First-principles data

formula, symmetry, case, method, remark, result, measured
Mo4N3, I4/mmm, -, DFT (r2SCAN), -, frequency of the lowest Γ-point optical mode (negative values denote imaginary frequencies) -321.3 cm^-1, -
Al2Ga2Te5Se, Cm, -, MACE-MPA-0+D3(BJ) (machine-learned potential), -, bulk modulus B0 33 GPa, -
InCu2Rh3, P4/mmm, -, PBEsol+SOC, -, total magnetic moment per atom 0.2 μ_B/atom, -
LaBaSi2Ge2, P-3m1, -, DFT-PBEsol, -, DOS near EF (about ±0.2 eV) 0.481 states/eV per atom; direction-averaged ωp 4.720 eV; basal-plane Drude plasma energy ħω_p 5.309 eV; Drude ħω_p (c-axis component) 3.235 eV; orientation-averaged ρλ product 15.07 10⁻¹⁶ Ω m²; in-plane ρ0 × λ (⊥ c) 12.42 10⁻¹⁶ Ω m², -
W2Ti, P-3m1, -, DFT (r2SCAN), -, atomic volume 16 Å^3/atom, -
Ti6W3NiPd2, Immm, -, optPBE-vdW, doubtful: it includes the strain energy of another functional's geometry, mixing energy relative to Ti2WNi and Ti2WPd in the Fm-3m structure 1.123 meV per atom, -
B1 aluminium nitride, -, -, PET-OMAD-S (machine-learned potential), -, atomic volume 8 Å^3/atom, AlN (P63mc): volume = 10.43 Å³/atom (diffraction)
Zr8CoNi3, P422, -, DFT (r2SCAN), -, atomic volume 18 Å^3/atom, -
Rb4HCl3, Cmmm, pressure: 2 GPa, PET-MAD-S 1.6+D3(BJ) (machine-learned potential), -, atomic volume 30 Å^3/atom, -
Zr2Si2TeSe, P4mm, -, DFT (r2SCAN), -, DOS near EF (about ±0.4 eV) 0.180 states/eV per atom, -
In2AlPSb2, I-4m2, -, PET-OMAD-S (machine-learned potential), -, heat of formation -0.1 eV atom⁻¹, -
Ca2Rb2H4ClF, I4/mmm, -, rVV10, -, electron band mass 0.53 m_e, -
AlBN2, Pmn21, -, DFT (r2SCAN), -, density ρ 3.409 g/cm3; average distance from each atom to its closest neighbor 1.635 Å; cell parameter a 2.830 Å; unit-cell parameter b 5.017 Å; c 4.516 Å; mean first-shell distance ⟨R⟩ for the N site 1.642 Å, -
Co2HfSi2, I4/mmm, +0.75% biaxial strain in the (100) plane, hybrid DFT (HSE06), -, atomic volume 13 Å^3/atom, -
Hg3S2Te, P63mc, -, DFT (r2SCAN), without LO-TO splitting, highest optical phonon frequency at Γ 269 cm^-1, -
PbSnSi2Te6, P312, -, hybrid DFT (HSE06), doubtful: it includes the strain energy of another functional's geometry, heat of formation -0.2 eV atom⁻¹, -